DFT results

According to LDA, the (11-20) face of rhombohedral ordered PbSe₀.₈Te₀.₂ (#166) (film thickness 4.4 Å) has an E_vac − E_CBM of 3.71 eV.
At the r2SCAN level, a 2D sheet of α-SnO (#129) (3 monolayers) shows an E_vac − E_CBM of 3.81 eV. As measured, SnO (P4/nmm) has an electron affinity of 3.8 eV (printed film about 4 nm thick, UPS).
According to RPBE, the (010) face of monoclinic Sc₂TiSiO₇ (#8) (film thickness 8.8 Å) has an E_vac − E_CBM of 2.28 eV.
According to PBE+D3(BJ), a 2D sheet of trigonal WSSe (#164) (2 monolayers) has an E_vac − E_CBM of 3.41 eV.
According to PBE, the (001) face of orthorhombic InCl (#63) (film thickness 6.7 Å) has an E_vac − E_CBM of 3.14 eV.
According to HSE06@PBE, a 2D sheet of orthorhombic Hg₂GeO₄ (#70) (2 monolayers) has an E_vac − E_CBM of 4.27 eV.
According to HSE06@PBE, the (11-20) face of rhombohedral ordered In₀.₅Al₀.₅Sb (#160) (film thickness 11.1 Å) has an E_vac − E_CBM of 3.92 eV.
According to HSE06, the (110) face of zinc-blende AlP (film thickness 3.9 Å) has an E_vac − E_CBM of 3.53 eV.
At the LDA level, a 2D sheet of monoclinic SnPtS₂Se₂ (#12) (1 layer thick) shows an E_vac − E_CBM of 5.01 eV.
At the PBEsol+D3 level, the (110) face of orthorhombic Li₂SiO₃ (#36) (film thickness 14.0 Å) shows an E_vac − E_CBM of 1.33 eV.
According to LDA, the (11-20) face of rhombohedral AlBNSb (#160) (film thickness 6.8 Å) has an E_vac − E_CBM of 4.19 eV.
At the PBE level, the (11-20) face of rhombohedral NbSiC₂ (#160) (film thickness 6.4 Å) shows an E_vac − E_CBM of 4.02 eV.
At the PBEsol level, the (001) face of CsGaS₂-mC16 (film thickness 8.3 Å) shows an E_vac − E_CBM of 2.25 eV.
At the r2SCAN+D4 level, a 2D sheet of β-GaS (#194) (3 monolayers) shows an E_vac − E_CBM of 3.90 eV.
According to LDA, a 2D sheet of 2H-MoTe₂ (#194) (3 monolayers) has an E_vac − E_CBM of 4.21 eV. Experimentally, MoTe2 (P63/mmc) has an electron affinity of 4.14 eV (film, 5.6 nm, UPS valence edge combined with the Tauc gap).
At the r2SCAN level, the (010) face of monoclinic ordered In₀.₈Al₀.₂Sb (#8) (film thickness 4.6 Å) shows an E_vac − E_CBM of 3.68 eV.
According to r2SCAN, a slab cut parallel to the (11-20) plane of GeTe (approximately 13 Å thick, with Sn on the outermost Ge sites) has an E_vac − E_CBM of 3.89 eV.
At the PBE level, a slab cut parallel to the (001) plane of SnO₂ (approximately 8 Å thick, with Ge on the outermost Sn sites) shows an E_vac − E_CBM of 6.86 eV.
According to HSE06, the (010) face of orthorhombic ordered Zr₀.₂₅Ti₀.₇₅O₂ (#65) (film thickness 9.8 Å) has an E_vac − E_CBM of 4.98 eV.
According to TPSS, a sheet of SnSb2Te4 has an E_vac − E_CBM of 4.26 eV.
At the PBE+D3(BJ) level, the (11-20) face of hexagonal CaFCl (#194) (film thickness 3.9 Å) shows an E_vac − E_CBM of 2.75 eV.
At the PBE level, the (010) surface of BiSeI (Pnma) (6.3 Å film) shows an E_vac − E_CBM of 4.08 eV. In experiments on BiSeI (Pnma), the electron affinity is 4.1 eV (film, UPS ionisation energy minus the measured optical gap).
According to r2SCAN+D4, a 2D sheet of monoclinic ordered InTe₀.₂₅Se₀.₂₅S₀.₅ (#8) (2 monolayers) (remark: doubtful) has an E_vac − E_CBM of 4.13 eV.
According to PBEsol, the (10-11) face of ilmenite CdTiO₃ (#148) (film thickness 13.0 Å) has an E_vac − E_CBM of 3.52 eV.
At the PBE level, the (11-20) face of rhombohedral ordered AlAs₀.₂Sb₀.₈ (#160) (film thickness 4.3 Å) shows an E_vac − E_CBM of 3.77 eV.
According to HSE06@PBE, the (10-10) surface of CsRbCl2 (P-3m1) (12.0 Å film) has an E_vac − E_CBM of 1.48 eV.
According to r2SCAN, the (11-20) face of trigonal ordered Mg₀.₅Zn₀.₅S₀.₅Se₀.₅ (#156) (film thickness 8.1 Å) has an E_vac − E_CBM of 3.19 eV.
According to PBE+D3, the (100) surface of orthorhombic MgGeN2 (Pna21) (13.8 Å film) has an E_vac − E_CBM of 3.38 eV.
According to PBEsol, the (100) face of monoclinic Al₆P₃As₂Sb (#5) (film thickness 18.0 Å) has an E_vac − E_CBM of 4.57 eV.
According to PBE+D3, the (11-20) face of trigonal ordered Mg₀.₅Cd₀.₂₅Zn₀.₂₅O (#156) (film thickness 8.3 Å) has an E_vac − E_CBM of 4.06 eV.
At the PBE level, the (11-20) face of trigonal Y₃C₂Br (#164) (film thickness 3.6 Å) shows an E_vac − E_CBM of 1.11 eV.
At the PBE level, the (110) surface of CsTlClI (P4mm) (10.6 Å film) shows an E_vac − E_CBM of 2.11 eV.